Simulation summary

[MEAM (force field)] B2 cobalt monoaluminide [Pm3̄m], +2.25% uniaxial strain along [001], other dimensions held: lowest zone-center optical phonon frequency (negative if imaginary) = 285.0 cm^-1
[r²SCAN] L12 NbZn3 [Pm-3m]: density of states within about 0.2 eV of the Fermi energy = 0.321 states/eV per atom, average Fermi velocity = 5.804 10⁵ m/s
[GGA-PBEsol] In3GaTe4 [I422], -2.4% uniaxial strain along [001]: volume per atom = 29 Å³/atom
[DFT-LDA] γ-dinickel orthosilicate, no spin (remark: doubtful: it includes the strain energy of another functional's geometry): energy with respect to the ferromagnetically initialized state = 511.4 meV per Ni atom
[PET-MAD-S 1.6 (machine-learned potential)] Sr₂MoWO₈ [I4̄]: Voigt–Reuss–Hill shear modulus = 33.25 GPa, aggregate Young's modulus Y (VRH) = 86.84 GPa, elastic stiffness c11 = 123.0 GPa, elastic stiffness c12 = 65.17 GPa, elastic stiffness c13 = 48.86 GPa, elastic stiffness c33 = 105.2 GPa
[SCAN] HgInSnO₄ [Pmc2₁]: volume per atom = 14 Å³/atom
[GGA-PBE] PdNi [P-6m2], spins ferromagnetic: density of states within about 0.4 eV of the Fermi energy = 1.645 states/eV per atom, spin polarisation of the electronic states near the Fermi level = -69.36 %, maximum spin magnetic moment on a single atom = 0.847 μB
[GGA-PBEsol] WMoO6 [Amm2], +1% biaxial strain in the (001) plane: strain energy = 2.477 meV/atom, average in-plane stress (σxx + σyy)/2 (tensile > 0) = 2.853 GPa
[GGA-PBE] Ga₅AlP₄As₂ [P3m1]: lowest zone-center optical phonon frequency (negative if imaginary) = 41.57 cm^-1
[r²SCAN] β′-ZnCu: volume per atom = 12 Å³/atom [expt.: volume 12.77 Å³/atom (diffraction)]
[GFN1-xTB (tight binding)] ordered W₀.₂₅Mo₀.₇₅Se₂ [Pmm2], +1.5% biaxial strain in the (010) plane, other dimensions held (remark: doubtful: it relaxed to a cell whose proportions differ from the given one's by over 8%): CBM effective mass = 0.99 m_0
[GGA-PBE] LuTiO₂S [P4/mmm]: ΔHf = -2.3 eV atom⁻¹
[r²SCAN] Fe2S3 [R-3c], +1.5% uniaxial strain along [0001]: volume per atom = 14 Å³/atom
[revPBE] Zr3SiO8 [Pmm2], on the lattice of Zr3TiO8 (remark: doubtful): hole eff. mass (directional harmonic avg.) = 1.263 m_0
[MACE-MPA-0+D3(BJ) (machine-learned potential)] mercurous tellurite [Pma2], at 1.5 GPa (remark: doubtful): volume per atom = 18 Å³/atom [expt.: Hg2TeO3 (Pma2) at ambient pressure: volume 19.69 Å³/atom (diffraction)]
[GGA-PBEsol] VSSe, sheet: density of states within about 0.2 eV of the Fermi energy = 0.673 states/eV per atom, spin polarisation of the electronic states near the Fermi level = -9.87 %, maximum spin magnetic moment on a single atom = 0.294 μB
[Stillinger-Weber (force field)] ordered Hg₀.₅Zn₀.₅S [P3m1]: lowest zone-center optical phonon frequency (negative if imaginary) = 74.56 cm^-1
[PBE+D3(BJ)] InGaSeTe [Cm], +1.5% biaxial strain in the (100) plane, other dimensions held: strain energy = 2.909 meV/atom, average in-plane stress (σxx + σyy)/2 (tensile > 0) = 1.163 GPa
[GGA-PBEsol] W₂AlNi [Pmm2], at 8 GPa: unit-cell parameter a = 2.695 Å, lattice parameter b = 4.335 Å, lattice constant c = 4.679 Å, crystal density = 13.77 g/cc, average nearest-neighbor distance = 2.585 Å, mean bond length between the W site and its 12 nearest neighbours = 2.690 Å
[GGA-PBE] GaAlP2 [P3m1], -0.8% uniaxial strain along [0001]: CBM effective mass = 0.16 m_0
[DFT-LDA] CdAl₂ [P3̄m1]: Debye temperature ΘD from the average sound velocity = 221.9 K
[LAK] ε-dititanium nitride [P4₂/mnm], at 4 GPa: density of states within about 0.2 eV of the Fermi energy = 0.425 states/eV per atom
[DFT-LDA] Au₄C₃ [R3̄m]: ΔHf = 1.7 eV atom⁻¹
[HSEsol] trisodium antimonide [Fm3̄m], on the lattice of Na3As: computed min. direct gap = 1.827 eV [expt.: Na3Sb (hexagonal, Na3As type, P63/mmc): band gap 1.1 eV (n-type)]
[r²SCAN] tetragonal pentamolybdenum trisilicide: density of states within about 0.4 eV of the Fermi energy = 0.594 states/eV per atom
[GGA-PBEsol] BaNbO₃ [P6₃/mmc], on the lattice of BaRuO3: density of states within about 0.4 eV of the Fermi energy = 0.244 states/eV per atom
[GGA-PBE] delafossite CuRhO₂, +3.6% biaxial strain in the (0001) plane, other dimensions held: average nearest-neighbor distance = 1.936 Å, minimum distance from O to its nearest neighbors = 1.879 Å, maximum first-shell O–neighbour separation r_max = 2.109 Å
[LAK] YScAlN3 [Amm2]: computed min. direct gap = 1.063 eV
[GLLB-SC] gallium monophosphide, at 3 GPa: hole eff. mass (directional harmonic avg.) = 0.249 m_0 [expt.: GaP (F-43m) at ambient pressure: hole mass 0.67 m_e (300 K)]
[GGA-PBEsol] thallium(I) hexafluoroarsenate [R3̄]: volume per atom = 15 Å³/atom
[PBE0] cubic zinc-blende aluminium nitride, on the lattice of GaN: computed min. direct gap = 5.620 eV [expt.: AlN (F-43m): smallest direct gap 5.93 eV (film, spectroscopic ellipsometry)]
[HSE03+SOC] ZnSnO2 [P4mm], at 2 GPa: computed min. direct gap = 2.163 eV